How well do first-principles methods describe KFeS2 (C2/c)?

Density. Experiment gives 2.563 g/cm³ and 2.56 g/cm³. Calculations give 2.5 g/cm³ with HSE06, 2.36 g/cm³ with PBE, 2.74 g/cm³ with r²SCAN+rVV10, 2.896 g/cm³ with PBEsol and 2.64 g/cm³ with r2SCAN.

Band gap. Measurements give 0.35 eV. Calculations give 0.34 eV with PBEsol, 0.44 eV with PBE, 1.26 eV with r2SCAN, 2.47 eV with HSE06, 1.22 eV with r²SCAN+rVV10 and 2.23 eV with r²SCANh.

Néel temperature. Measurements give 250 K (single crystal, neutron diffraction). Calculations give 313 K with r2SCAN and 315 K with r²SCAN linear response, Monte Carlo.

Volume. Measurements give 24.80 Å³/atom (diffraction). Calculations give 26.4 Å³/atom with HSE06, 24.11 Å³/atom with r²SCAN+rVV10, 25.01 Å³/atom with r2SCAN, 24.11 Å³/atom with PET-OMat-S (machine-learned potential), 25.09 Å³/atom with PBE and 22.8 Å³/atom with PBEsol.